Mg5O4(OH)2 (P-3m1) | r²SCAN+rVV10 | volume: 8.7 Å³ per atom
Sn3Ag8GeTe4S8 (Fmm2), without spin polarization | r²SCAN+rVV10 | volume: 26.2 Å³ per atom
delafossite GaCuO2 (R-3m) | r²SCANh | volume: 10.8 Å³ per atom [measured: volume 11.32 Å³/atom (diffraction)]
IrPrI (P-3m1) | r²SCAN+D4 | volume: 31.6 Å³ per atom
Al3YN4 (Cm) | r²SCAN | volume: 12.2 Å³ per atom
InY4Te3 (Pm-3m) | r²SCAN+rVV10 | volume: 29.1 Å³ per atom
InNaO2 (R-3m) | r²SCAN+rVV10 | volume: 12.2 Å³ per atom
InMgAgSe3 (C2221) | HSE06 | volume: 27.6 Å³ per atom
Ti2HfN2 (Immm) | PBEsol | volume: 12.1 Å³ per atom
MnCs3Cl5 (I4/mcm) | r²SCAN+U+rVV10 | volume: 33.8 Å³ per atom
CoMnAs (Pnma) | r²SCAN | volume: 13.3 Å³ per atom
CoZr2Si2 (C2/m) | r²SCAN+rVV10 | volume: 15.9 Å³ per atom